DFT results

C8H5CuN2O2 in P21/c by r²SCAN+rVV10 => linear pressure coefficient of E_g -94.7 meV/GPa, calculated bandgap volume deformation potential α_V 1.80 eV, calculated volume deformation potential of the minimum direct band gap 1.73 eV, bulk modulus of elasticity 19.0 GPa
Co2MnO6 in P-1 by r²SCAN+U+rVV10 => linear pressure coefficient of E_g -41.4 meV/GPa, calculated bandgap volume deformation potential α_V 1.96 eV, calculated volume deformation potential of the minimum direct band gap 2.29 eV, logarithmic volume derivative of the magnetic moment 0.16, bulk modulus of elasticity 47.3 GPa
IrAsS in Pca21 by DFT-r2SCAN => linear pressure coefficient of E_g -7.2 meV/GPa, calculated bandgap volume deformation potential α_V 1.32 eV, bulk modulus of elasticity 182 GPa
K4Re2OCl10 in I4/mmm by r²SCAN+rVV10 => linear pressure coefficient of E_g -34.1 meV/GPa, calculated bandgap volume deformation potential α_V 0.70 eV, calculated volume deformation potential of the minimum direct band gap 0.50 eV, logarithmic volume derivative of the magnetic moment 0.09, bulk modulus of elasticity 20.6 GPa
Gd2W4O15 in P21/c by DFT-r2SCAN => linear pressure coefficient of E_g 22.3 meV/GPa, calculated bandgap volume deformation potential α_V -1.01 eV, calculated volume deformation potential of the minimum direct band gap 0.24 eV, logarithmic volume derivative of the magnetic moment 0.01, bulk modulus of elasticity 45.4 GPa
Ba2MoO3F4 in Cc by DFT-r2SCAN => linear pressure coefficient of E_g 9.2 meV/GPa, calculated bandgap volume deformation potential α_V -0.58 eV, calculated volume deformation potential of the minimum direct band gap -0.58 eV, bulk modulus of elasticity 63.2 GPa
hexagonal BiPO4 in P3121 by DFT-r2SCAN => linear pressure coefficient of E_g 14.1 meV/GPa, calculated bandgap volume deformation potential α_V -0.89 eV, calculated volume deformation potential of the minimum direct band gap -1.77 eV, bulk modulus of elasticity 63.0 GPa [measured: BiPO4 (P21/c): bulk modulus = 117 GPa (high-pressure powder X-ray diffraction)]
CsMn(SCN)3 in P21/c by DFT-r2SCAN => linear pressure coefficient of E_g -53.1 meV/GPa, calculated bandgap volume deformation potential α_V 0.69 eV, calculated volume deformation potential of the minimum direct band gap 0.69 eV, logarithmic volume derivative of the magnetic moment 0.03, bulk modulus of elasticity 13.0 GPa
Rb2NiBr5 in I4mm by r²SCAN+U+rVV10 => linear pressure coefficient of E_g -18.4 meV/GPa, calculated bandgap volume deformation potential α_V 0.31 eV, calculated volume deformation potential of the minimum direct band gap 0.20 eV, logarithmic volume derivative of the magnetic moment 0.32, bulk modulus of elasticity 16.8 GPa
c-BN by DFT-r2SCAN => linear pressure coefficient of E_g 3.3 meV/GPa, calculated bandgap volume deformation potential α_V -1.30 eV, calculated volume deformation potential of the minimum direct band gap -5.01 eV, bulk modulus of elasticity 392 GPa [measured: bulk modulus = 400 GPa (cubic); BN (P63/mmc): pressure slope of the gap = -36 meV/GPa (for the indirect gap, from the optical absorption edge)]
C14H12CuN4O4 in C2/c by r²SCAN+rVV10 => linear pressure coefficient of E_g 16.1 meV/GPa, calculated bandgap volume deformation potential α_V -0.29 eV, calculated volume deformation potential of the minimum direct band gap 0.44 eV, bulk modulus of elasticity 18.0 GPa
beta-SiBr4 by r²SCAN+rVV10 => linear pressure coefficient of E_g -13.7 meV/GPa, calculated bandgap volume deformation potential α_V 0.11 eV, calculated volume deformation potential of the minimum direct band gap 0.06 eV, bulk modulus of elasticity 8.0 GPa